DFT results

crystal	symmetry	case	method	remark	result	experiment
SrPb3	Pm-3m	-	r²SCAN	doubtful	electronic DOS in a window of about ±0.4 eV centered on the Fermi energy 0.465 states/eV per atom	-
AlB2-type YB$_2$	-	-	PET-OMAD-S (machine-learned potential)	-	heat of formation -0.63 eV per atom	-
NaN3	R-3m	at 6 GPa	rSCAN	-	theoretical electronic band gap 4.08 eV	-
rock-salt CaS	-	-	GW (G0W0@PBE)	-	theoretical electronic band gap 4.10 eV	band gap = 4.43 eV
Al3InP4	P-43m	-	PET-OMAD-S (machine-learned potential)	-	Voigt–Reuss–Hill shear modulus 37.51 GPa; VRH-averaged elastic modulus E 97.06 GPa; ω$_{max}$(Γ) of the simulation cell 420.0 cm-1; excess enthalpy over a mechanical mixture of F$\bar{4}$3m InP and F$\bar{4}$3m AlP 9.761 meV atom⁻¹; isotropic Poisson ratio (VRH) 0.294; hardness (Vickers, empirical estimate) 5.664 GPa	-
cubic Al1 Ta1	Pm$\bar{3}$m, no. 221	-	WC	doubtful	average band velocity magnitude at E$_F$ 4.632 10⁵ m/s	-
trigonal Ag2 Ga3	P$\bar{3}$m1, no. 164	-	PET-OMat-S (machine-learned potential)	-	Voigt–Reuss–Hill shear modulus 8.32 GPa; VRH-averaged elastic modulus E 23.96 GPa; elastic constant C$_{11}$ 79.87 GPa; elastic constant C$_{12}$ 57.97 GPa; elastic constant C$_{13}$ 54.99 GPa; elastic constant C$_{33}$ 93.63 GPa	-
cubic Pb3 Sc1 Se4	Pm$\bar{3}$m, no. 221	-	revPBE	doubtful	electronic DOS in a window of about ±0.4 eV centered on the Fermi energy 0.510 states/eV per atom	-
α-GeTe	R3m	-	GGA-PBEsol	-	Voigt–Reuss–Hill shear modulus 33.51 GPa; VRH-averaged elastic modulus E 80.26 GPa; elastic constant C$_{11}$ 106.8 GPa; elastic constant C$_{12}$ 18.85 GPa; elastic constant C$_{13}$ 25.96 GPa	shear modulus = 20 GPa (resonant ultrasound spectroscopy at room temperature), Young's modulus = 58.5 GPa (rhombohedral, ceramic, 300 K, derived from ultrasonic sound velocities)
defect chalcopyrite CdIn2Te4	I-4	-	r²SCAN+rVV10	doubtful: it includes the strain energy of another functional's geometry	heat of formation -0.47 eV per atom	-
rhombohedral C1 N1 Na1 O1	R3m, no. 160	-	PBE0@PBE	-	theoretical electronic band gap 6.71 eV	-
D022 VAl$_3$	-	uniaxial [110] strain of +4.5%, laterally clamped	r²SCAN	doubtful	electronic DOS in a window of about ±0.2 eV centered on the Fermi energy 0.170 states/eV per atom	-
dhcp La	P6$_3$/mmc, no. 194	-	r²SCAN	-	Θ$_D$ (elastic) 147.8 K	Debye temperature = 142 K (double hcp (α), 0 K)
hexagonal C1 Hf2 Ru1	P6$_3$/mmc, no. 194	-	GGA-PBEsol	-	incompressibility 202 GPa	-
trigonal Ba1 Mg2 Sb2	P$\bar{3}$m1, no. 164	at p = 1.5 GPa	LDA (VWN)	-	average electron effective mass 0.31 m_0	-
tetragonal As1 W1	I4$_1$md, no. 109	-	PET-OMAD-S (machine-learned potential)	-	incompressibility 212 GPa	-
L11 PtCu	-	-	GGA-PBE	-	average band velocity magnitude at E$_F$ 7.272 10⁵ m/s; ħω_p (directional average) 7.053 eV; unscreened plasma energy in the basal plane 7.878 eV; Drude plasma frequency for light polarized along c 5.012 eV; orientation-averaged ρλ product 8.216 10⁻¹⁶ Ω m²; basal-plane ρλ 6.729 10⁻¹⁶ Ω m²	-
rhombohedral In1 Lu1 O3	R$\bar{3}$c, no. 167	-	GGA-PBEsol	-	heat of formation -2.47 eV per atom	-
rhombohedral Al2 Li3	R$\bar{3}$m, no. 166	-	PET-OMAD-S (machine-learned potential)	-	incompressibility 38 GPa	-
α-quartz SiO$_2$	-	(0001) in-plane biaxial strain of +2.4%	non-SCC DFTB (tight binding)	-	strain energy 3.165 meV atom⁻¹; average in-plane stress (tensile positive) 1.651 GPa	-
GaAlN2	R3m	+0.5% uniaxial strain along [1-100]	GGA-PBEsol	-	incompressibility 193 GPa	-
tetragonal P2 Ru2 Sr1	I4/mmm, no. 139	-	GGA-PBEsol	without LO-TO splitting	ω$_{max}$(Γ) 384 cm-1	-
cubic N4 Ti1 Y3	Pm$\bar{3}$m, no. 221	-	PET-OMAD-S (machine-learned potential)	-	Θ$_D$ (elastic) 678.1 K	-
tetragonal ordered Mg$_{0.5}$Zn$_{0.5}$O	P4/mmm, no. 123	(001) in-plane biaxial strain of -1.2%	PW91	-	strain energy 2.566 meV atom⁻¹; average in-plane stress (tensile positive) -3.351 GPa	-